crystal & symmetry & system & theory & atomic volume [Å3/atom] & measured \\
\hline
Sr-Hg compound SrHg & Pm3̄m & - & SCAN & 30.5 & volume = 30.16 Å³/atom (diffraction) \\
actinium potassium selenide AcKSe₂ & R3̄m & under biaxial strain of -3% in the (0001) plane & PBEsol & 32.3 & - \\